TaWS2Se2 (P3m1), +1% biaxial strain in the (0001) plane; DFT (LDA); density of states within about 0.4 eV of the Fermi energy: 0.348 states/eV per atom
B2 cobalt aluminide; DFT (LDA); νH: 0.252; longitudinal acoustic velocity (polycrystalline average): 7.562 km s⁻¹; S-wave velocity of the polycrystalline material: 4.355 km s⁻¹; elastic Debye temperature θD: 648.2 K; vs experiment: Debye temperature 630 K (calorimetric, adiabatic low-temperature calorimetry)
WMo (No. 38); DFT (LDA); computed band-gap energy: 0.00 eV
HfSn3O8 (C222), -1.5% biaxial strain in the (001) plane; DFT-PBEsol; computed smallest direct gap: 2.575 eV